Calculated properties

Task: estimate the GGA-PBEsol result for BiSnInAg9 (Amm2).
Answer: longest Ag–X distance (X = first-shell neighbor) 3.113 angstrom

Q: What does GGA-PBE give for PtK2Si2 (P-3m1)?
A: The enthalpy of formation is 0.0 eV/atom.

Task: estimate the GGA-PBEsol result for TaK2SbO6 (Fm-3m).
Answer: mass per unit volume 6.301 g/cm3, avg. NN distance rNN 2.149 angstrom, lattice constant a 7.951 angstrom and mean distance d_avg of the 6 nearest atoms from the Sb site 1.993 angstrom

Experimentally, MgO (Fm-3m) at ambient pressure has a volume of 9.34 Å³/atom (diffraction).
Task: estimate the GGA-PBEsol result for rock-salt magnesium monoxide (pressure: 20 GPa).
Answer: V/N 8 Å3/atom

Task: estimate the GGA-PBE result for beta-nickel monoaluminide ((110) in-plane biaxial strain of +1.6%, no out-of-plane cell relaxation).
Answer: average DOS within approximately ±0.2 eV of the Fermi level 0.428 states/eV per atom, Fermi-surface average of vF 7.188 10⁵ m/s, strain energy 6.989 meV per atom and average in-plane stress (σxx + σyy)/2 (tensile > 0) 5.515 GPa

Q: What does GGA-PBE give for AlAg (R-3m)?
A: The theoretical E_gap is 0.0 eV.

Q: What does LDA give for SnPbO2 (P21/m)?
A: The theoretical Eg^dir is 1.952 eV.

Q: What does PBEsol+SOC give for Rb (Im-3m)?
A: The average DOS within approximately ±0.2 eV of the Fermi level is 0.890 states/eV per atom and the Fermi-surface average of vF is 7.305 10⁵ m/s.